Calculated properties

* WSSe (space group R3m, no. 160): vdW-DF-C09 V/N 18.7 Å3/atom
* ordered ScIn$_{0.5}$Ga$_{0.5}$S$_3$ (space group P$\bar{6}$m2, no. 187): MACE-MPA-0 (machine-learned potential) V/N 22.3 Å3/atom
* ordered Na$_{0.5}$Li$_{0.5}$BiO$_3$ (space group R3, no. 146): DFT-PBE V/N 14.5 Å3/atom
* L12 LuAl3 (space group Pm-3m): MACE-MPA-0 (machine-learned potential) V/N 18.5 Å3/atom
* diamond-cubic Ge (space group Fd-3m): MACE-MPA-0 (machine-learned potential) V/N 23.4 Å3/atom; vs measured: volume = 22.64 Å³/atom (298 K, diffraction)
* SnGeO4 (space group Pmn21): MACE-MPA-0+D3(BJ) (machine-learned potential) V/N 11.0 Å3/atom
* ordered Sc$_{0.5}$Al$_{0.5}$N (space group R$\bar{3}$m, no. 166), biaxial ε$_∥$ = +0.5%, (10$\bar{1}$0) plane: MACE-MPA-0 (machine-learned potential) V/N 10.1 Å3/atom
* CrY$_2$B$_6$C$_4$ (space group Pbam, no. 55): DFT-PBE V/N 9.3 Å3/atom
* Ga3AlP4 (space group Amm2), at 4.5 GPa: GFN1-xTB (tight binding) V/N 20.9 Å3/atom
* Nb$_3$ZrC$_4$ (space group R$\bar{3}$m, no. 166), biaxial ε$_∥$ = +1.5%, (0001) plane: PET-OMAD-S (machine-learned potential) V/N 11.6 Å3/atom
* IrAgCdSn (space group P21): DFT-PBE V/N 19.3 Å3/atom
* SnW$_3$S$_5$Se$_3$ (space group P3m1, no. 156), -3% uniaxial deformation along [11$\bar{2}$0]: PBE+D3(BJ) V/N 19.0 Å3/atom
* ordered In$_{0.5}$Al$_{0.5}$As$_{0.5}$Sb$_{0.5}$ (space group R3m, no. 160), -1% uniaxial deformation along [0001]: DFT-PBE V/N 29.7 Å3/atom
* CdLu$_2$Se$_4$ (space group Fd$\bar{3}$m, no. 227): DFT-PBEsol V/N 26.8 Å3/atom
* ordered Ga$_{0.5}$AlIn$_{0.5}$O$_3$ (space group Cm, no. 8), biaxial ε$_∥$ = +1%, (001) plane: MACE-MPA-0 (machine-learned potential) V/N 11.1 Å3/atom
* ordered Sn$_{0.5}$Ge$_{0.5}$Te (space group Cm, no. 8): rSCAN V/N 30.6 Å3/atom
* ordered Ta$_{0.5}$Nb$_{0.5}$O$_2$ (space group P2$_1$/c, no. 14), biaxial ε$_∥$ = -0.5%, (010) plane: DFT-PBE V/N 11.9 Å3/atom
* MoTaSe$_4$ (space group P$\bar{6}$m2, no. 187), -1.2% uniaxial deformation along [1$\bar{1}$00]: PBE+D3(BJ) V/N 20.4 Å3/atom
* LiTi2Ni6O13 (space group R-3): PBE+U V/N 10.8 Å3/atom
* BiZn$_2$Br (space group R$\bar{3}$m, no. 166), at 2 gigapascals: PET-MAD-S 1.6 (machine-learned potential) V/N 23.6 Å3/atom
* PtTiS$_2$Se$_2$ (space group Pm, no. 6): PBE+D3(BJ) V/N 19.4 Å3/atom
* niobium nitride (space group Fm$\bar{3}$m, no. 225): DFT-r2SCAN V/N 10.7 Å3/atom; vs measured: volume = 10.57 Å³/atom (diffraction)
* AlAsO4 (space group P3121): DFT-PBEsol V/N 13.9 Å3/atom; vs measured: volume = 13.61 Å³/atom (173 K, diffraction)
* In$_3$HfN$_4$ (space group Pm$\bar{3}$m, no. 221): DFT-PBEsol V/N 12.6 Å3/atom
* ordered GaP$_{0.125}$As$_{0.75}$Sb$_{0.125}$ (space group Pmm2, no. 25): PET-OMAD-S (machine-learned potential) V/N 23.0 Å3/atom
* ordered Ba$_{0.5}$Sr$_{0.5}$TiO$_3$ (space group Fm$\bar{3}$m, no. 225), at 7.5 gigapascals: rigid-ion Morse (force field) V/N 12.0 Å3/atom
* NiAs-type platinum monobismuthide: DFT-PBEsol V/N 22.6 Å3/atom; vs measured: volume = 22.13 Å³/atom (diffraction)
* CaTiCo10 (space group P6/mmm): DFT-PBE (remark: doubtful) V/N 13.1 Å3/atom
* Ti$_2$SnPb$_3$O$_9$ (space group Cmmm, no. 65), at 3 gigapascals: PET-OMat-S (machine-learned potential) V/N 12.8 Å3/atom
* Cu$_3$Co$_2$ (space group R$\bar{3}$m, no. 166), biaxial ε$_∥$ = +1%, (0001) plane: PET-OMat-S (machine-learned potential) V/N 11.6 Å3/atom
* PbPtSTe (space group R3m, no. 160): DFT-r2SCAN V/N 24.5 Å3/atom
* NaInRbKCl$_6$ (space group F$\bar{4}$3m, no. 216): DFT-r2SCAN V/N 28.1 Å3/atom